First-principles data

Formula; Symmetry; System; Functional; Remark; Result; measured
L12 Cu3Ag; Pm-3m; +2% biaxial strain in the (001) plane, other dimensions held; DFT-LDA; doubtful; mean Fermi velocity 8.487 10⁵ m/s; -
Yb₂SO; P4/mmm; ε_biax = -2% in the (001) plane; GGA-PBE; -; "lattice constant c 5.299 Å; density 9.368 g/cm³; longest distance from O to its first shell of neighbours 2.649 Å; strain normal to the (001) plane 0.492 %"; -
InAlO3; R32; -; r²SCAN; -; computed band gap 3.25 eV; -
CuAu-ordered GaAlN₂; -; ε_biax = -1.5% in the (110) plane; SevenNet-l3i5 (machine-learned potential); -; "energy relative to the unstrained cell 3.850 meV/atom; mean in-plane stress, positive in tension -3.755 GPa"; -
fluorite-type nickel disilicide; -; -; PW91; -; "density of states within about 0.2 eV of the Fermi level 0.294 states/eV per atom; mean Fermi velocity 6.707 10⁵ m/s"; -
GeSiO₄; P6₃; -; MACE-MPA-0 (machine-learned potential); -; formation energy -2.36 eV/atom; -
Pt₃TeSe₅; P3m1; -; vdW-DF-cx; doubtful: it includes the strain energy of another functional's geometry; formation energy -0.37 eV/atom; -
V₆GaSn; Pm3̄; FM spin arrangement; GGA-PBE; -; "density of states within about 0.2 eV of the Fermi level 1.470 states/eV per atom; spin polarisation near the Fermi level -27.77 %; largest spin moment on one atom 0.295 μB"; -
Ge₂TeSe; Pmc2₁; uniaxial strain ε = -3.6% along [100]; rev-vdW-DF2; -; "lattice constant a 3.934 Å; lattice constant b 4.604 Å; lattice constant c 11.44 Å; density 5.638 g/cm³; mean distance to the nearest neighbour 2.626 Å; shortest distance from Te to its first shell of neighbours 2.758 Å"; -
Ru₅Co₄Ni; P4/mmm; -; r2SCAN+rVV10; -; "density of states within about 0.2 eV of the Fermi level 1.093 states/eV per atom; spin polarisation near the Fermi level 8.15 %; largest spin moment on one atom 2.024 μB"; -
Co₂Te₃O₈; C2/c; -; GGA-PBEsol; -; largest spin moment on one atom 2.546 μB; -
AuCuSn₂; P3̄1m; uniaxial strain ε = +2.4% along [11̄00]; PET-OMat-S (machine-learned potential); -; "energy relative to the unstrained cell 3.011 meV/atom; uniaxial stress, positive in tension 1.695 GPa"; -
sodium tetrathiophosphate; I4̄2m; -; GGA-PBEsol; -; computed smallest direct gap 2.822 eV; Na3PS4 (P-421c): band gap = 4.05 eV (powder, UV-vis diffuse reflectance)
Fe₃Ge; Pm3̄m; -1.5% strain along the [110] axis, no transverse cell relaxation; GGA-PBEsol; -; net magnetic moment 1.55 μB/atom; unstrained Fe3Ge (cubic L1_2 (ε1), Pm-3m): saturation moment per atom = 1.65 μB (0 K)
H2InTiO4; Pm; -; GGA-PBE; -; formation energy -1.74 eV/atom; -
MgZnW₂O₈; P2; -; GGA-PBE; -; computed band gap 3.09 eV; -
CuFeC₂O₆; R3̄; -; GGA-PBE; -; "density 4.051 g/cm³; mean distance to the nearest neighbour 1.465 Å; lattice constant a 4.708 Å; lattice constant c 15.33 Å; mean distance from the Cu site to its 6 nearest neighbours 2.207 Å"; -
TaV4Mo; F-43m; -; PET-OMAD-S (machine-learned potential); -; bulk modulus 194 GPa; -
KCuTiN2; P-4m2; -0.5% biaxial strain in the (001) plane; PET-OMAD-S (machine-learned potential); -; volume 15.3 Å³/atom; -
Re₂S₃Se; P3m1; -; rVV10; -; "density 7.999 g/cm³; mean distance to the nearest neighbour 2.445 Å; lattice constant a 3.253 Å; lattice constant c 12.40 Å; mean distance from the Re site to its 6 nearest neighbours 2.465 Å"; -
HfZr2TiO8; C222; C222 order with 50% unlike pairs; WC; doubtful: it includes the strain energy of another functional's geometry; energy relative to the C222 order with 100% unlike pairs 0.948 meV/atom; -
cuprite-type argentous oxide; Pn3̄m; -; SevenNet-l3i5 (machine-learned potential); -; volume 18.9 Å³/atom; volume = 17.98 Å³/atom (diffraction)
CuZnS₂; P4̄m2; ε_biax = +2% in the (110) plane; GGA-PBE; -; volume 19.2 Å³/atom; -
TiNb; Pmmn; -; GGA-PBE; -; volume 17.9 Å³/atom; -
CdZn₄S₅; R3m; -; DFT-LDA; -; hole mass (harmonic mean over directions) 0.465 m_e; -
CoNi₂Cu₄; Imm2; uniaxial strain ε = +0.75% along [010]; MACE-MPA-0 (machine-learned potential); -; volume 11.5 Å³/atom; -
δ-niobium(III) nitride; -; -; r²SCAN; -; formation energy -1.15 eV/atom; NbN (phase not stated): formation enthalpy = -56.2 kcal/mol (298 K)
V₄FeS₈; F4̄3m; -; SevenNet-0 (machine-learned potential); -; "longitudinal speed of sound in a polycrystal 5.528 km/s; transverse speed of sound in a polycrystal 2.948 km/s; elastic Debye temperature 381.3 K"; -
2H delafossite silver aluminium oxide; -; -; GGA-PBE; -; mean electron effective mass 0.50 m_e; -
tin(IV) oxide; -; atomically thin sheet, uniaxial ΔL/L_0 = +2% along the in-plane direction orthogonal to a shortest lattice vector; GGA-PBE; -; mean electron effective mass 0.35 m_e; -
Mo₂SeTe₃; P3m1; uniaxial strain ε = -2% along [0001]; GW (G₀W₀@PBE); -; computed band gap 0.81 eV; -
antifluorite dilithium oxide; -; -; GGA-PBE; -; volume 8.5 Å³/atom; volume = 8.22 Å³/atom (diffraction)